First-principles data

Crystal	Space group	Method	Remark	Result	observed
Zr3CNS	P-3m1	DFT (r2SCAN)	-	CIE L* 82; CIE 1976 a* coordinate -4; b* value 16; CIELAB chroma C* 17	-
TiAl3	I4/mmm	DFT (r2SCAN)	-	resistivity–mean free path product along the worst axis 44.3 ×10⁻¹⁶ Ω m²	-
Ca3Rh8In	R3m	DFT (r2SCAN)	-	resistivity–mean free path product along the worst axis 12.2 ×10⁻¹⁶ Ω m²	-
Ag2Cu(SeO3)2	C2/m	r²SCAN+U+rVV10	-	magnetic moment at the Cu site 0.66 μ_B	-
V2Au3	P4/nmm	DFT (r2SCAN)	-	cell volume per atom 16.4 Å3/atom	-
Ti3NiIr2ZnAl2	Amm2	DFT (r2SCAN)	-	minimum Ni–Al interatomic distance 2.40 angstrom; minimum Ni–Zn interatomic distance 2.45 angstrom; minimum Ir–Al interatomic distance 2.63 angstrom; minimum Ti–Ir interatomic distance 2.66 angstrom	-
AgSc(SeO3)2	Pnma	DFT (r2SCAN)	-	crystallographic density Dx 4.71 g/cm3	-
Sc4Pd2AuZn	R-3m	DFT (r2SCAN)	-	g(EF) 0.63 per eV per atom	-
La2CeN3	C2/c	DFT (r2SCAN)	-	net magnetic moment μ 0.00 Bohr magnetons per atom	-
Y5Ni2Si	I4/mcm	DFT (r2SCAN)	-	imaginary dielectric function ε2 (interband only) at 0.5 eV 69; imaginary dielectric function ε2 (interband only) at 0.75 eV 45; imaginary dielectric function ε2 (interband only) at 1 eV 36; imaginary dielectric function ε2 (interband only) at 1.25 eV 28; imaginary dielectric function ε2 (interband only) at 1.5 eV 22; imaginary dielectric function ε2 (interband only) at 2 eV 17	-
Sr5O(PO4)3	P6_3/m	hybrid DFT (HSE06)	-	computed energy gap 3.28 eV	-
MgNi6P4	P-6m2	DFT (r2SCAN)	-	E_form -0.54 eV atom⁻¹	-
Ti4VPd	C2/m	DFT (r2SCAN)	-	Ti 3d orbital occupancy per atom 2.9; normalized first moment of the occupied Ti 3d projected density of states about EF -1.30 eV; V 3d orbital occupancy per atom 3.9; normalized first moment of the occupied V 3d projected density of states about EF -1.66 eV; Pd 4d orbital occupancy per atom 9.2; normalized first moment of the occupied Pd 4d projected density of states about EF -4.01 eV	-
Cs3Fe2Cl9	P63/mmc	r²SCAN+U+rVV10	-	Pugh ratio (K/G) 1.78; speed of sound (longitudinal) 2.91 km s⁻¹; transverse elastic wave velocity vt 1.65 km s⁻¹; Debye-averaged speed of sound 1.83 km s⁻¹; θD 179 K; minimum phonon thermal conductivity 0.37 W m-1 K-1	-
BaIr4Se8	C2/m	DFT (r2SCAN)	-	valence-band hole effective mass at an angle of 2° to c 0.59 m_0; hole effective mass along b 2.8 m_0; effective hole mass along a direction tilted 2° from the normal to the b–c plane 3.1 m_0	-
BaRhZnGa2	P4/mmm	DFT (r2SCAN)	metallic, and in good metals electrons carry most of the heat	Pugh ratio (K/G) 1.84; speed of sound (longitudinal) 4.43 km s⁻¹; transverse elastic wave velocity vt 2.48 km s⁻¹; Debye-averaged speed of sound 2.76 km s⁻¹; θD 291 K; minimum phonon thermal conductivity 0.65 W m-1 K-1	-
SrAl2SnS6	C2/c	r²SCAN+rVV10	-	valence-band separation Ev1 − Ev2 0.00 eV	-
PdS2	C2/m	hybrid DFT (HSE06)	-	computed energy gap 0.86 eV	PdS2 (Pbca): band gap = 0.8 eV (powder, upper end of quoted experimental range 0.7-0.8 eV)
Co2HfGe	Fm-3m	DFT (r2SCAN)	-	reflectivity at 450 nm 43 %; reflectivity at 550 nm 56 %; reflectivity at 633 nm 47 %; reflectivity at 650 nm 46 %	-
SrTiSi3O9	P-6c2	DFT (r2SCAN)	-	electron effective mass m* 5.60 m_0	-
Ca2MgSnN	P4/mmm	DFT (r2SCAN)	-	single-crystal elastic constant C11 110 GPa; single-crystal elastic constant C12 17.7 GPa; single-crystal elastic constant C13 48.2 GPa; single-crystal elastic constant C33 128 GPa; single-crystal elastic constant C44 66.6 GPa; single-crystal elastic constant C66 34.5 GPa	-
C12H12Cl4N2O2Pu	P-1	r²SCAN+rVV10	-	energy above hull (E_hull) 230 meV per atom; E_coh per atom 4.87 eV atom⁻¹; crystallographic density Dx 2.49 g/cm3; E_form (SOC) -0.491 eV atom⁻¹	-
C28H26Mn2N4O10	P-1	r²SCAN+rVV10	-	absolute difference between majority- and minority-spin VBM energies 1.88 eV; spin splitting between the conduction band edges 0.13 eV	-
Cu6TeSe2	C2/c	DFT (r2SCAN)	-	EFG tensor eigenvalue Vzz for Te -18.7 ×10²¹ V/m²; EFG asymmetry parameter η at the Te site 0.70; EFG tensor eigenvalue Vzz for Se -13.2 ×10²¹ V/m²; EFG asymmetry parameter η at the Se site 0.42	-
AgCuCl4	C2/c	r²SCAN+rVV10	-	a-axis hole mass mh,a 0.71 m_0; hole effective mass along b 4.2 m_0	-
HfRh5Zn2	I4/mmm	DFT (r2SCAN)	-	imaginary dielectric function ε2 (interband only) at 0.5 eV 63; imaginary dielectric function ε2 (interband only) at 0.75 eV 53; imaginary dielectric function ε2 (interband only) at 1 eV 49; imaginary dielectric function ε2 (interband only) at 1.25 eV 45; imaginary dielectric function ε2 (interband only) at 1.5 eV 41; imaginary dielectric function ε2 (interband only) at 2 eV 33	-
CaThN2	I41/amd	DFT (r2SCAN)	-	electron effective mass m* 0.42 m_0	-
K2VP2S7	C2/m	hybrid DFT (HSE06)	-	computed min. direct gap 2.12 eV	-
CaFe3Si2O8(OH)	Pnma	r²SCAN+U	-	cell volume per atom 10.5 Å3/atom	CaFe3Si2O8(OH) (P21/c): volume = 10.42 Å³/atom (138 K, diffraction)
HfZr5Ru4	P4/mmm	DFT (r2SCAN)	-	400–700 nm absorption cross section per volume of a sphere in water in the small-particle limit 11 μm²/μm³; 700–1350 nm absorption cross section per volume of a sphere in water in the small-particle limit 4.7 μm²/μm³	-
Sc2Pd2Ga3Ge	Cm	DFT (r2SCAN)	-	resistivity–mean free path product along the worst axis 44.7 ×10⁻¹⁶ Ω m²	-
Rh3Cu	I4/mmm	DFT (r2SCAN)	-	single-crystal elastic constant C11 348 GPa; single-crystal elastic constant C12 205 GPa; single-crystal elastic constant C13 195 GPa; single-crystal elastic constant C33 360 GPa; single-crystal elastic constant C44 145 GPa; single-crystal elastic constant C66 140 GPa	-